DFT results

PET-OMat-S (machine-learned potential) gives Pd2PtNi3Ge2Si (Pm) a shear modulus (Hill average) of 45.62 GPa, a Young's modulus (Hill average) of 125.3 GPa, a highest zone-centre vibration of the computed cell of 392.1 cm⁻¹, an energy of mixing from Pt3Ni3Ge2Si and Pd3Ni3Ge2Si in the Pm structure of -10.79 meV/atom, a Poisson's ratio (Hill average) of 0.373 and a longitudinal speed of sound in a polycrystal of 4.696 km/s.

PBE gives the neutral vacancy (Vac_Si) in diamond cubic Si (Fd-3m) (54 atoms per supercell) a mean outward shift of the defect site's first shell of neighbours of -0.115 Å and a largest shift of a host atom of 0.115 Å.

EAM (force field) gives bcc Au(110) surface (film thickness 9.2 Å) a surface energy of 0.81 J/m2. Measurements on Au (fcc, Fm-3m) find a mean surface energy of 1.4 J/m².

LDA predicts that neutral hydrogen in an interstitial position (H_i) in cristobalite-type GeO2 (P41212) (24 atoms per supercell) has a theoretical widest gap near the Fermi level of 2.555 eV and a theoretical gap between filled and empty levels of 0.000 eV. Experimentally, undoped GeO2 (rutile, P42/mnm) has a band gap of 4.68 eV (10 K, optical absorption).